First-principles data

Formula & Symmetry & Theory & Equilibrium volume at 300 K (r2SCAN + phonons) [A^3/atom] & measured \\
\hline
BaSc2Si3O10 & P21/m & r2SCAN, at 300 K with vibrations & 12.55 & volume 12.37 Å³/atom (diffraction) \\
Pa$_{2}$Re$_{3}$Al$_{9}$ & Cmcm & r2SCAN, at 300 K with vibrations & 17.15 & - \\